Simulation summary

crystal	space group	system	method	remark	result	experimental value
Zn2PCl	-	sheet, on the lattice of Zn2PBr	PBE	doubtful	ionization potential (IP) 4.21 eV	-
cubic perovskite rubidium tin triiodide	-	-	PBEsol	-	ρ 4.180 g/cm³; mean nearest-neighbor separation 3.328 Å; unit-cell parameter a 6.148 Å; average distance from the Sn site to its 6 nearest neighbors 3.074 Å	-
ordered GaSe0.875S0.125	Cm, No. 8	strained +1.5% in shear between [100] and [010]	vdW-DF	-	calculated minimum vertical band gap 0.979 eV	-
TiSn2Se6	-	2D sheet, uniaxially strained by +3% along a shortest lattice vector	HSE06	-	ionization potential (IP) 6.34 eV	-
ScBiFe2O6	R3	-	PW91	doubtful: it includes the strain energy of another functional's geometry	ΔHf -1.72 eV atom⁻¹	-
L10 NiPd	-	P4/mmm ordering, 67% unlike pairs	MACE-MPA-0 (machine-learned potential)	-	volume per atom 13.2 Å^3/atom	-
ErCo3Ga2	P6/mmm, No. 191	-	PBE	-	unit-cell parameter a 8.927 Å; lattice parameter c 3.839 Å	-
MgMn4O8	R-3m, No. 166	-	PBEsol	-	net magnetization 0.77 Bohr magnetons per atom	-
rutile germanium(IV) oxide	P42/mnm, No. 136	biaxial ε∥ = -1%, (100) plane	HSE06@PBE	-	calculated minimum vertical band gap 3.155 eV	unstrained GeO2 (rutile, P42/mnm): band gap = 4.6 eV (single crystal, spectroscopic ellipsometry)
Pt2Si	I4/mmm	+2.4% biaxial strain in the (110) plane	PBE	-	electronic DOS in a window of about ±0.2 eV centered on the Fermi energy 0.261 states/eV per atom; mean magnitude of the group velocity on the Fermi surface 10.36 10⁵ m/s; energy difference ΔE with respect to the unstrained lattice 22.50 meV atom⁻¹; ⟨σ∥⟩ (tension positive) 9.093 GPa	-
6H-carborundum	-	biaxial ε∥ = +1.5%, (0001) plane	HSE06@PBE	-	calculated Eg 2.89 eV	unstrained SiC (6H, P63mc): band gap = 2.86 eV (300 K)
rock-salt caesium fluoride	Fm-3m, No. 225	4 GPa	r2SCAN+rVV10	-	volume per atom 23.8 Å^3/atom	CsF (Fm-3m) at ambient pressure: volume = 27.11 Å³/atom (diffraction)
yttrium orthoscandate (YScO3)	R32, No. 155	-	GW (G0W0@PBE)	-	calculated Eg 6.41 eV	YScO3 (amorphous): band gap = 6.0 eV (film)
Sc2AsPO8	I-4m2	+3% uniaxial strain along [100], other dimensions held	r²SCAN	doubtful	electron effective mass m* 0.90 m_0	-
In4Te2SeS	Pm, No. 6	-	MACE-MPA-0+D3(BJ) (machine-learned potential)	-	bulk modulus B 23 GPa	-
Ru4CuAl5	P-6m2, No. 187	-	MACE-MPA-0 (machine-learned potential)	-	bulk modulus B 156 GPa	-